First-principles data

ZrSnSe4, sheet, +1.5% biaxial strain in its plane; GGA-PBE; work function 6.0 eV
ordered Na0.5Li0.5WO2 in No. 12, +3% axial strain in the [010] direction; GGA-PBEsol (remark: doubtful); energy relative to the unstrained cell 9.590 meV/atom
ordered LiTa0.5Nb0.5O3 in No. 123; GGA-PBEsol; computed smallest direct gap 2.042 eV
NbCo2Al in No. 123; SevenNet-0 (machine-learned potential); bulk modulus 223 GPa
LuAlO3 in P63/mmc; GGA-PBEsol; volume 11 Å³/atom
GaAlSbBi in No. 25; rSCAN; formation energy -0.1 eV/atom
Mo2S3Se in P3m1; GFN1-xTB (tight binding) (remark: doubtful: it relaxed to a cell whose proportions differ from the given one's by over 8%); volume 18 Å³/atom
ordered Zn2Sn0.5Si0.5O4 in No. 82, (110) biaxial strain, ε = -1.5%; HSE06@PBE; computed smallest direct gap 3.645 eV
Ba4Zr3SnO12 in No. 123, (001) biaxial strain, ε = +1%; MACE-MPA-0 (machine-learned potential); lowest optical phonon at the zone centre (negative if imaginary) 52.50 cm⁻¹
ordered Hf0.75Ti0.25C in No. 47, (001) biaxial strain, ε = +1%; GGA-PBE; computed band gap 0.0 eV
hcp Y in P63/mmc, -1.2% biaxial strain in the (0001) plane; GGA-PBE; volume 32 Å³/atom [lab value: unstrained Y (P63/mmc): volume 33.18 Å³/atom (diffraction)]
ZrWC2 in No. 187, (0001) biaxial strain, ε = -2%; PET-OMat-S (machine-learned potential); volume 11 Å³/atom
CeZn5 in No. 191, (11-20) biaxial strain, ε = -1.2%; RPBE+D3; computed band gap 0.0 eV
BiSbSeTe2 in No. 8; PBE+D3(BJ); volume 31 Å³/atom
Y2Sc2InGa2N7 in No. 44, (010) biaxial strain, ε = +2%; LDA; computed band gap 0.9 eV
ordered In0.25Ga0.75Te0.25Se0.75 in No. 156, (0001) biaxial strain, ε = +1.5%; PET-OMAD-S+D3(BJ) (machine-learned potential); lowest optical phonon at the zone centre (negative if imaginary) 22.60 cm⁻¹
ordered K0.5Na0.5H in No. 123, strained +3% in shear between [110] and [001]; RPBE+D3; lowest optical phonon at the zone centre (negative if imaginary) -141.7 cm⁻¹
WMo3N4 in P-6m2; PET-OMAD-S (machine-learned potential); bulk modulus 349 GPa
GaNbC2 in P63mc, on the lattice of GaVC2; GGA-PBEsol; lowest optical phonon at the zone centre (negative if imaginary) 75.59 cm⁻¹
Hf2CN in No. 123; LDA; computed band gap 0.0 eV
TiCoPtRu in No. 47; r²SCAN; density of states within about 0.2 eV of the Fermi level 0.863 states/eV per atom; mean Fermi velocity 3.701 10⁵ m/s
NbTi2ReS8 in No. 156; PBE+D3(BJ); formation energy -1.0 eV/atom
ordered Hf0.25Zr0.75O2 in No. 166; GGA-PBEsol; volume 11 Å³/atom
Rb2Sn2Cl3I3 in Pmmm, at 1 GPa; GGA-PBEsol; volume 38 Å³/atom